* ordered Ge$_{0.25}$Si$_{0.75}$C (No. 25): DFT (LDA) (remark: doubtful: it includes the strain energy of another functional's geometry) formation energy from the elements 0.43 eV/atom
* CuO$_2$Pb (No. 99), at 3 GPa: DFT-PBEsol lattice constant a 3.868 angstrom, ρ 9.269 g cm⁻³, mean nearest-neighbor separation 2.059 angstrom, average of the 4 shortest interatomic distances from the Cu site 1.942 angstrom
* Al3B5As8 (Cm), +1% biaxial strain in the (010) plane: DFT-r2SCAN mean density of states in a window of roughly ±0.4 eV centred on E$_F$ 0.079 states/eV per atom, strain energy per atom 2.478 meV atom⁻¹, average of the two in-plane principal stresses (tension taken as positive) 2.185 GPa
* 1T-niobium disulfide: PBE+D3(BJ) B$_0$ 52 GPa [measured: NbS2 (3-layer polytype, R3m): bulk modulus 57 GPa (powder X-ray diffraction in a diamond anvil cell to 14 GPa)]
* AlGa$_4$N$_6$Sc (No. 8), -2.4% strain applied along the [001] axis: DFT-PBE hole effective mass m$_h$* harmonically averaged over directions 0.671 m0, strain energy per atom 4.518 meV atom⁻¹, uniaxial tensile stress (negative in compression) -4.942 GPa
* GeSb2S4 (R-3m): r2SCAN+rVV10 mean density of states in a window of roughly ±0.2 eV centred on E$_F$ 0.370 states/eV per atom
* FeNaS$_2$ (No. 92): DFT-PBEsol V/N 21.0 A^3/atom [measured: FeNaS2 (I222): volume 22.84 Å³/atom (diffraction)]
* Au$_2$Pt (No. 139): DFT-PBE mean density of states in a window of roughly ±0.2 eV centred on E$_F$ 0.450 states/eV per atom, mean carrier speed at the Fermi energy 7.690 10⁵ m/s, directionally averaged bare plasma frequency 6.821 eV, in-plane Drude plasma frequency 7.024 eV, ω$_p$ ∥ c 6.397 eV, ⟨ρλ⟩ (orientational average) 8.996 10⁻¹⁶ Ω m²
* ordered AlTe$_{0.25}$Se$_{0.5}$S$_{0.25}$ (No. 156): SevenNet-l3i5+D3(BJ) (machine-learned potential) V/N 26.0 A^3/atom
* germanium diselenide (GeSe$_2$) (No. 122), +3% strain applied along the [001] axis: PET-OMat-S (machine-learned potential) (remark: without LO-TO splitting) top zone-centre optical mode 278 cm⁻¹
* Sb$_2$VW (No. 164): DFT-PBE formation energy from the elements 0.33 eV/atom
* Br$_6$Cs$_2$CuP (No. 123): SevenNet-l3i5 (machine-learned potential) lowest zone-centre optic mode frequency (negative when imaginary) -238.4 cm⁻¹
* InGa3P4 (Amm2): PET-OMat-S (machine-learned potential) V/N 22.2 A^3/atom
* ordered GeS$_{0.25}$Se$_{1.75}$ (No. 5), (010)-plane biaxial strain: +1.5%, cell clamped out of plane: HSE06@PBE calculated energy band gap 2.67 eV
* YCuOTe (P3m1): LDA (VWN) mean density of states in a window of roughly ±0.2 eV centred on E$_F$ 0.198 states/eV per atom, mean carrier speed at the Fermi energy 2.949 10⁵ m/s
* CoHg$_4$O$_5$ (No. 12): PBE+U V/N 15.8 A^3/atom